[PBEsol] tetragonal NbTl2O3F (I4mm): volume = 17 Å³ per atom
[rVV10] cubic USi3 (uranium trisilicide) (Pm-3m): volume = 17 Å³ per atom [experiment: volume = 16.36 Å³/atom (diffraction)]
[PET-MAD-S 1.6 (machine-learned potential)] monoclinic CdKFBrCl (Pm), ordered, space group Pm, 43% unlike pairs: volume = 27 Å³ per atom
[r2SCAN] orthorhombic Al5N3PAs (Imm2), -0.5% (010) biaxial strain: volume = 14 Å³ per atom
[PBEsol] Cs2TiCl4IBr (I4mm): volume = 32 Å³ per atom
[PET-OMat-S+D3(BJ) (machine-learned potential)] monoclinic CoCs2SeSF (Cm): volume = 23 Å³ per atom
[LDA] cubic GaNiPdTi (F-43m): volume = 13 Å³ per atom
[PBEsol] cubic RuTi3 (Fm-3m), pressurized to 10 GPa: volume = 14 Å³ per atom
[PBEsol] tetragonal Pd6MnTi (P4/mmm): volume = 14 Å³ per atom
[rev-vdW-DF2] monoclinic Mo2SSe3 (Cm): volume = 21 Å³ per atom
[PBEsol] NbMoIr6 (P-6m2), +2.4% uniaxial strain along [1-100]: volume = 15 Å³ per atom
[r2SCAN] tetragonal Cr5Ge3 (I4/mcm): volume = 12 Å³ per atom
[PBEsol] rhombohedral TiSiC2 (R3m): volume = 12 Å³ per atom
[PBEsol] SrRhNiBiSb (P4/nmm): volume = 22 Å³ per atom
[MACE-MPA-0 (machine-learned potential)] tetragonal BiZn4Se2Cl (I4/mmm): volume = 21 Å³ per atom
[r2SCAN] hexagonal Cu3Co2W3 (P-62m): volume = 13 Å³ per atom
[PBEsol] PbSnO3 (R-3), at 10 GPa: volume = 14 Å³ per atom [experiment: PbSnO3 (Fd-3m) at ambient pressure: volume = 15.39 Å³/atom (diffraction)]
[mBEEF] tetragonal PtPd2V3 (P4/mmm), +0.8% uniaxial strain parallel to [110]: volume = 14 Å³ per atom
[PBEsol] monoclinic In2Au6Ni (C2/m): volume = 17 Å³ per atom
[PBEsol] orthorhombic Cd4Y (Pmma): volume = 22 Å³ per atom
[SevenNet-l3i5+D3(BJ) (machine-learned potential)] tetragonal TaYN2O (P4mm): volume = 14 Å³ per atom
[SevenNet-l3i5 (machine-learned potential)] orthorhombic AgGaS2 (silver gallium disulfide) (Amm2): volume = 23 Å³ per atom [experiment: AgGaS2 (I-42d): volume = 21.15 Å³/atom (diffraction)]
[HISS] cubic PuSi (plutonium monosilicide) (Pm-3m): volume = 21 Å³ per atom [experiment: PuSi (Pnma): volume = 21.85 Å³/atom (diffraction)]
[HSE06] orthorhombic AlNi2Pt3 (Cmmm) (remark: doubtful): volume = 14 Å³ per atom
[PBEsol] double perovskite strontium yttrium tantalate, pressurized to 8 GPa: volume = 13 Å³ per atom [experiment: Sr2YTaO6 (P21/c) at ambient pressure: volume = 14.04 Å³/atom (293 K, diffraction)]
[PBEsol] L12 Pd3Fe, opposite spins on successive (111) layers: volume = 14 Å³ per atom
[PBEsol] rhombohedral Mo3V2 (R-3m): volume = 14 Å³ per atom
[r2SCAN] HfTi2Fe3Rh3Ga3 (Imm2): volume = 13 Å³ per atom
[r2SCAN+rVV10] monoclinic Ti2ZnTe4 (C2/m): volume = 25 Å³ per atom
[GFN1-xTB (tight binding)] TaMo3Se8 (P-6m2), +0.8% biaxial strain in the (0001) plane (remark: doubtful: it relaxed to a cell whose proportions differ from the given one's by over 8%): volume = 20 Å³ per atom
[OFR2] rhombohedral Rb2GeSe2O8 (R-3m): volume = 15 Å³ per atom
[PBEsol] tetragonal AgSr5 (P4/mmm), +2% (100) biaxial strain: volume = 45 Å³ per atom